DFT results

Calculations on A15 Nb$_{3}$Sn (Pm$\bar{3}$n, cubic) (+2.4% uniaxial strain along [001], other dimensions held) with HISS yield a calculated energy gap of 0.00 eV. In experiments on unstrained Nb3Sn (A15, Pm-3n), the band gap is 0 eV (a metal, no gap).
Calculations on Zr$_{2}$Au$_{4}$Ag$_{3}$ (C2/m, monoclinic) with HSE yield an atomic volume of 18.2 A^3/atom.
Calculations on Mo3Ir2Ni (P-6m2) with r²SCAN yield a formation energy of -0.04 eV per atom.
Calculations on Zr6CN4O (C2) (+1.5% biaxial strain in the (001) plane) with r²SCAN yield a DOS within ~0.4 eV of E$_{F}$ of 0.296 states/eV per atom, a strain energy of 7.658 meV per atom and an average in-plane stress (tensile positive) of 6.534 GPa.
With GGA-PBEsol, we obtain for Au$_{6}$In$_{2}$Bi (C2/m, monoclinic) (remark: without LO-TO splitting) an ω$_{max}$(Γ) of 138 1/cm.
Calculations on MgV$_{2}$ZrO$_{6}$ (R3, rhombohedral) (spins ferromagnetic) with HSE12 yield a net magnetization of 0.40 Bohr magnetons per atom.
With r²SCAN, we obtain for Cd$_{2}$Zn$_{5}$S$_{7}$ (R3m, rhombohedral) a directionally averaged hole effective mass (harmonic mean) of 0.520 m0.
With GGA-PBEsol, we obtain for Ta$_{3}$W$_{5}$ (R32, rhombohedral) a R(589 nm) of 63.46 %, a RI at 193 nm of 2.008 and a k at 193 nm of 2.904.
Calculations on Sc2Rh4Au2B (I4/mmm) with GGA-PBEsol yield a formation energy of -0.73 eV per atom.
Calculations on ordered LiTaSe$_{0.5}$S$_{1.5}$ (P3m1, trigonal) with r²SCAN yield a Debye temperature from elastic constants of 384.0 K.
Calculations on Ba$_{3}$W$_{2}$O$_{9}$ (R$\bar{3}$m, rhombohedral) with vdW-DF-cx yield an atomic volume of 14.0 A^3/atom. In the lab, Ba3W2O9 (R-3c) shows a volume of 14.77 Å³/atom (diffraction).
With PET-OMat-S (machine-learned potential), we obtain for Zn2HgS2Te (I-4m2) (remark: without LO-TO splitting) an ω$_{max}$(Γ) of 269 1/cm.
With HSE, we obtain for Ta$_{4}$Co$_{7}$Ag (R$\bar{3}$m, rhombohedral) (-1% uniaxial strain along [1-100]) a calculated energy gap of 0.00 eV.
Calculations on SrRuTeO$_{6}$ (P$\bar{3}$1m, trigonal) with GGA-PBEsol yield a formation energy of -1.53 eV per atom.
Calculations on AsCl3 (R-3) (at 6 GPa) with HSE06+D3 (remark: without LO-TO splitting) yield an ω$_{max}$(Γ) of 403 1/cm.
With HSE12s, we obtain for Ca$_{2}$BiI (R$\bar{3}$m, rhombohedral) a calculated energy gap of 1.58 eV.
Calculations on TaNb$_{2}$C (Cmmm, orthorhombic) with GGA-PBEsol (remark: without LO-TO splitting) yield an ω$_{max}$(Γ) of 763 1/cm.
With HSE, we obtain for Co$_{2}$B (I4/mcm, tetragonal) (+2.4% biaxial strain in the (001) plane) a net magnetization of 1.08 Bohr magnetons per atom. Experiment gives unstrained Co2B (Al2Cu type, I4/mcm) a saturation moment per atom of 0.507 μB (bulk magnetic measurements).
With MACE-MPA-0 (machine-learned potential), we obtain for CrMoC$_{2}$ (P$\bar{6}$m2, hexagonal) an atomic volume of 9.5 A^3/atom.
With HSE06+D3(BJ), we obtain for C$_{6}$H$_{8}$N$_{2}$Te$_{2}$ (P2$_{1}$/c, monoclinic) (at 4.5 GPa) a calculated energy gap of 0.00 eV.
With r2SCAN+rVV10, we obtain for NbTe (P6$_{3}$/mmc, hexagonal) an atomic volume of 21.6 A^3/atom.
Calculations on palmierite-type Ba$_{3}$Nb$_{2}$O$_{8}$ with SevenNet-0 (machine-learned potential) yield an atomic volume of 18.2 A^3/atom. Experiment gives it a volume of 17.29 Å³/atom (diffraction).
With GGA-PBEsol, we obtain for SrNiPdSi (R3m) an atomic volume of 19.4 A^3/atom.
With HSE06+D3, we obtain for LiYI$_{4}$ (C2/m, monoclinic) an atomic volume of 39.3 A^3/atom.
Calculations on ScPt$_{5}$In$_{2}$ (I4/mmm, tetragonal) (+1.5% biaxial strain in the (001) plane) with GGA-PBEsol yield an atomic volume of 16.6 A^3/atom.
With PET-OMat-S (machine-learned potential), we obtain for RhCo2Ni8 (C2/m) (-0.8% biaxial strain in the (010) plane) a strain energy of 1.081 meV per atom and an average in-plane stress (tensile positive) of -1.992 GPa.
Calculations on C$_{10}$H$_{8}$Cl$_{2}$AgI$_{2}$N$_{2}$ (P$\bar{1}$, triclinic) (-2.4% biaxial strain in the (001) plane) with HSE06+D3(BJ) yield a calculated energy gap of 0.00 eV.
With MS2, we obtain for SbGa3P4 (P3m1) a DOS within ~0.2 eV of E$_{F}$ of 0.337 states/eV per atom.
Calculations on ordered CdSe$_{0.125}$Te$_{0.875}$ (Pmm2, orthorhombic) with DFT-LDA yield an electron band mass of 0.03 m0.
Calculations on LiTiPb$_{2}$O$_{6}$ (R3, rhombohedral) (+3% uniaxial strain along [1-100]) with r²SCAN yield a unit-cell parameter c of 14.59 angstrom, a D$_{calc}$ of 7.376 g/cm^3, an average nearest-neighbor distance of 2.029 angstrom, a smallest first-neighbour distance of lead of 2.134 angstrom, a distance from Pb to its farthest first-shell neighbor of 2.383 angstrom and a mean strain normal to the load axis of -0.984 %.
Calculations on Ni3CuAl6 (P3m1) with r2SCAN+rVV10 yield a DOS within ~0.2 eV of E$_{F}$ of 0.224 states/eV per atom.
Calculations on Ta$_{5}$C$_{3}$Sb$_{2}$ (R$\bar{3}$m, rhombohedral) with HSE12s yield an atomic volume of 14.6 A^3/atom.